calcium hexafluorotitanate (CaTiF6) (space group #225) was studied in r²SCAN+D3(BJ), where its volume equals 17.4 Å³ per atom. When CaTiF6 (R-3m) is measured, the volume is 16.99 Å³/atom (diffraction).
Within PET-OMAD-S (machine-learned potential), Mo2 Nb1 Ru1 (space group #40) is found to have a Hill shear modulus of 86.61 GPa, a Young's modulus (Voigt–Reuss–Hill average) of 231.8 GPa, a Poisson's ratio (Hill) of 0.338, an aggregate compressional wave velocity VP of 5.859 km s⁻¹, a polycrystalline transverse sound velocity of 2.897 km s⁻¹ and a Debye temperature (elastic) of 388.1 K.
Within optPBE-vdW, Al2 Ga2 S7 Sr1 (space group #2) (remark: doubtful: it includes the strain energy of another functional's geometry) is found to have an E_mix (ref. SrGa4S7 and SrAl4S7, both C2/c) of 2.145 meV atom⁻¹.
Within PET-OMAD-S (machine-learned potential), ordered MgS0.25Se0.5Te0.25 (space group #12) is found to have a volume of 20.9 Å³ per atom.
gallium niobate (GaNbO4) (space group #13) was studied in optPBE-vdW, where its volume equals 11.0 Å³ per atom. As measured, GaNbO4 (C2) has a volume of 12.59 Å³/atom (diffraction).
Ag1 Ca1 S3 Y1 (space group #12) was studied in SevenNet-l3i5 (machine-learned potential), where its Hill shear modulus equals 24.79 GPa, its Young's modulus (Voigt–Reuss–Hill average) equals 65.63 GPa, its Poisson's ratio (Hill) equals 0.324, its aggregate compressional wave velocity VP equals 4.796 km s⁻¹, its polycrystalline transverse sound velocity equals 2.450 km s⁻¹ and its Debye temperature (elastic) equals 290.2 K.
Within r2SCAN meta-GGA, MgGa2Ge2 (space group I4/mmm) is found to have an electronic density of states near the Fermi level (within about 0.2 eV) of 0.318 states/eV per atom.
zinc metasilicate (ZnSiO3) (space group #161) was studied in MS-PBEl (remark: doubtful: the cell isn't fully relaxed), where its formation energy equals -1.94 eV/atom. Experimentally, ZnSiO3 (phase not stated) has a formation enthalpy of -1232 kJ/mol, or -2.554 eV/atom (298 K).
Si2GeGa (space group Cm) was studied in r2SCAN meta-GGA, where its electrical resistivity at 300 K equals 29.8 μΩ-cm.
monoclinic magnesium tungstate was studied in PET-OMat-S+D3(BJ) (machine-learned potential), where its volume equals 11.2 Å³ per atom. In experiments on it, the volume is 10.98 Å³/atom (diffraction).
Al1 Co1 Ni1 Rh1 (space group #47) was studied in N12, where its net spin moment equals 0.39 Bohr magnetons per atom.
Within DFT-LDA, Mg2La2Ag2SiGe3 (space group C2) is found to have a volume of 20.2 Å³ per atom.
Hf1 Mo1 N4 Zr2 (space group #47) was studied in SevenNet-0 (machine-learned potential), where its volume equals 11.6 Å³ per atom.
Zn6STe5 (space group C222) was studied in DFT-LDA (remark: doubtful: it includes the strain energy of another functional's geometry), where its formation energy equals -0.44 eV/atom.
Within r²SCAN+D3(BJ), Ga7 Mg1 Sr2 (space group #21) (remark: doubtful: it includes the strain energy of another functional's geometry) is found to have an E_mix (ref. SrGa4 and SrMg4, both I4/mmm) of -54.21 meV atom⁻¹.
In6 N1 P5 (space group #21) was studied in r2SCAN meta-GGA, where its directionally averaged hole effective mass (harmonic mean) equals 0.120 m₀.
ordered K2S0.5Se0.5 (space group #166) was studied in r2SCAN meta-GGA, where its static relative permittivity equals 5.7.
Within r2SCAN meta-GGA, Nb1 O6 Sn1 Ta1 (space group #8) (+0.5% equibiaxial strain in (001)) (remark: without LO-TO splitting) is found to have an ω_max(Γ) of 846 cm-1.
HfZrSn2S8 (space group C2/m) was studied in DD-r²SCANH, where its theoretical Eg^dir equals 1.431 eV.
Within optB88-vdW, Au2 Ge1 Sb1 (space group #166) is found to have a theoretical band gap Eg of 0.00 eV.
Within HSE06 hybrid DFT, Br2 Cl2 Li2 Mg1 (space group #65) is found to have a theoretical band gap Eg of 6.28 eV.
Al1 Au1 O2 (space group #33) was studied in r2SCAN meta-GGA, where its directionally averaged hole effective mass (harmonic mean) equals 1.890 m₀.
Ba2SH2 (space group P-3m1) (at 4.5 GPa) was studied in DFT (PBEsol) (remark: without LO-TO splitting), where its ω_max(Γ) equals 818 cm-1.
Al2 Ga3 N4 Sb1 (space group #160) was studied in SevenNet-l3i5 (machine-learned potential), where its frequency of the lowest Γ-point optical mode (negative values denote imaginary frequencies) equals 36.07 cm-1.